## Hf2ZrNbO8 in Pmm2, orthorhombic, ε_biax = -2.4% in the (010) plane
LDA results
lattice parameter a: 3.442 Å
b-axis length: 3.594 Å
unit-cell edge length c: 9.834 Å
ρ_calc: 9.134 g/cm³
⟨d_NN⟩: 2.047 Å
shortest Hf–X distance (X in the first shell): 2.039 Å

## ZnPtO3 in Cmcm, orthorhombic, P = 4 GPa
GGA-PBE results
lattice parameter a: 3.079 Å
b-axis length: 9.538 Å
unit-cell edge length c: 7.102 Å
ρ_calc: 9.825 g/cm³
⟨d_NN⟩: 2.028 Å

## CdFeO2 in P4/mmm, tetragonal, P = 1.5 GPa
GGA-PBEsol results
lattice parameter a: 3.838 Å
ρ_calc: 7.344 g/cm³
⟨d_NN⟩: 2.054 Å
shortest Fe–X distance (X in the first shell): 1.919 Å
largest Fe–ligand distance in the first coordination shell: 1.919 Å
volumetric strain: -1.092 %

## YBaCuFeO5 in P4mm, tetragonal, ε_[001] = -1.5%, uniaxial
LDA results
lattice parameter a: 3.827 Å
unit-cell edge length c: 7.251 Å
ρ_calc: 6.656 g/cm³
⟨d_NN⟩: 2.038 Å
shortest Fe–X distance (X in the first shell): 1.829 Å
largest Fe–ligand distance in the first coordination shell: 1.937 Å
measured: unstrained YBaCuFeO5 (P4mm): a = 3.867, c = 7.656 Å

## ScZn2CrO5 in P63/mmc, hexagonal
PBE+U results
lattice parameter a: 3.315 Å
unit-cell edge length c: 22.65 Å

## Na4LiCoO4 in Pmn21, orthorhombic
PBE+U results
lattice parameter a: 7.086 Å
b-axis length: 6.354 Å
unit-cell edge length c: 5.964 Å

## Rb6GaAlO6 in Cm, monoclinic
GGA-PBE results
lattice parameter a: 7.395 Å
b-axis length: 11.68 Å
unit-cell edge length c: 6.927 Å
ρ_calc: 4.032 g/cm³
⟨d_NN⟩: 2.252 Å
angle between the a and c axes of the conventional cell: 103.9 degrees

## 15R-SiC
GGA-PBE results
lattice parameter a: 3.094 Å
unit-cell edge length c: 37.96 Å
ρ_calc: 3.174 g/cm³
⟨d_NN⟩: 1.894 Å
measured: a = 3.08, c = 37.82 Å (15R), density 3.21 g/cm³ (15R)

## Pt4Ni2CuAgAl8 in Imm2, orthorhombic, ε_biax = +1% in the (001) plane
GGA-PBE results
lattice parameter a: 6.116 Å
b-axis length: 6.202 Å
unit-cell edge length c: 11.98 Å
ρ_calc: 9.392 g/cm³
⟨d_NN⟩: 2.591 Å
shortest Al–X distance (X in the first shell): 2.554 Å

## NaZnCO3F in P-6m2, hexagonal, P = 4 GPa
r²SCAN results
lattice parameter a: 4.806 Å
unit-cell edge length c: 3.755 Å
ρ_calc: 3.701 g/cm³
⟨d_NN⟩: 1.611 Å
shortest O–X distance (X in the first shell): 1.281 Å
largest O–ligand distance in the first coordination shell: 1.281 Å

## ordered Mg0.25Zn0.75O in Cm, monoclinic, P = 5 GPa
GGA-PBEsol results
lattice parameter a: 11.66 Å
b-axis length: 3.223 Å
unit-cell edge length c: 5.548 Å
ρ_calc: 5.150 g/cm³
⟨d_NN⟩: 1.947 Å

## Pb2FeNbO6 in Pmm2, orthorhombic, (001)-layered antiferromagnetic order
GGA-PBEsol results
lattice parameter a: 3.923 Å
b-axis length: 8.040 Å
unit-cell edge length c: 4.057 Å
ρ_calc: 8.554 g/cm³
⟨d_NN⟩: 2.029 Å
measured: PbNb0.5Fe0.5O3 (alloy, rhombohedral perovskite, R3m): density 8.47 g/cm³ (ceramic, 298 K, X-ray density, X-ray diffraction)

## YLaCo2Si2 in P4mm, at 2 GPa
GGA-PBEsol results
lattice parameter a: 3.916 Å
unit-cell edge length c: 6.891 Å
ρ_calc: 6.313 g/cm³
⟨d_NN⟩: 2.503 Å
shortest Y–X distance (X in the first shell): 2.860 Å
largest Y–ligand distance in the first coordination shell: 3.266 Å

## CoNiAu2Sn4 in C2/m, monoclinic
r²SCAN results
lattice parameter a: 12.75 Å
b-axis length: 4.121 Å
unit-cell edge length c: 7.143 Å
ρ_calc: 10.54 g/cm³
⟨d_NN⟩: 2.605 Å
angle between the a and c axes of the conventional cell: 124.0 degrees

## FeCoPtNi in Pmmm, orthorhombic, ε_biax = +1% in the (001) plane
GGA-PBE results
lattice parameter a: 3.679 Å
b-axis length: 3.701 Å
unit-cell edge length c: 3.711 Å
ρ_calc: 12.11 g/cm³
⟨d_NN⟩: 2.609 Å
shortest Co–X distance (X in the first shell): 2.609 Å

## RbIn2CrF10 in Pmma
PBE+U results
lattice parameter a: 8.014 Å
b-axis length: 7.763 Å
unit-cell edge length c: 6.743 Å

## Ta4CN3 in R-3m, at 7.5 GPa
GGA-PBEsol results
lattice parameter a: 3.089 Å
unit-cell edge length c: 30.30 Å
ρ_calc: 15.48 g/cm³
⟨d_NN⟩: 2.167 Å
shortest N–X distance (X in the first shell): 2.159 Å
largest N–ligand distance in the first coordination shell: 2.235 Å

## O'3-NaNiO2 in C2/m, monoclinic, ε_biax = -2.4% in the (001) plane
r²SCAN results
lattice parameter a: 5.197 Å
b-axis length: 2.761 Å
unit-cell edge length c: 5.588 Å
ρ_calc: 5.006 g/cm³
⟨d_NN⟩: 1.986 Å
shortest O–X distance (X in the first shell): 1.885 Å
measured: NaNiO2 (C2/m): a = 5.319, b = 2.845, c = 5.583 Å (Rietveld refinement of powder X-ray and neutron diffraction, on the paper's own axes); unstrained NaNiO2 (monoclinic low-temperature form, C2/m): density 4.72 g/cm³

## Sr2HfSnO6 in P4/mmm, tetragonal, P = 12 GPa
LDA results
lattice parameter a: 5.601 Å
unit-cell edge length c: 3.982 Å
ρ_calc: 7.557 g/cm³
⟨d_NN⟩: 2.144 Å
shortest O–X distance (X in the first shell): 1.975 Å
largest O–ligand distance in the first coordination shell: 1.991 Å

## In4AlN5 in C2/m, -1% biaxial strain in the (001) plane
GGA-PBEsol results
lattice parameter a: 10.57 Å
b-axis length: 3.173 Å
unit-cell edge length c: 7.911 Å
ρ_calc: 7.952 g/cm³
⟨d_NN⟩: 2.200 Å
shortest Al–X distance (X in the first shell): 2.134 Å

## ordered Ge0.1875Si0.8125 in Pm, monoclinic, ε_biax = +0.75% in the (001) plane
GGA-PBE results
lattice parameter a: 6.815 Å
b-axis length: 3.938 Å
unit-cell edge length c: 12.92 Å
ρ_calc: 2.836 g/cm³
⟨d_NN⟩: 2.384 Å
shortest Ge–X distance (X in the first shell): 2.415 Å

## SnSi2Ge3 in C222, orthorhombic, ε_biax = +2% in the (001) plane
GGA-PBEsol results
lattice parameter a: 5.844 Å
b-axis length: 17.52 Å
unit-cell edge length c: 5.646 Å
ρ_calc: 4.514 g/cm³
⟨d_NN⟩: 2.470 Å
shortest Ge–X distance (X in the first shell): 2.436 Å

## Zn7SSe6 in Imm2, orthorhombic
GGA-PBEsol results
lattice parameter a: 3.960 Å
b-axis length: 27.72 Å
unit-cell edge length c: 5.593 Å
ρ_calc: 5.212 g/cm³
⟨d_NN⟩: 2.407 Å
shortest S–X distance (X in the first shell): 2.332 Å

## Hf2ZrTiO8 in P-42m
GGA-PBE results
lattice parameter a: 5.079 Å
unit-cell edge length c: 5.091 Å
ρ_calc: 7.891 g/cm³
⟨d_NN⟩: 2.005 Å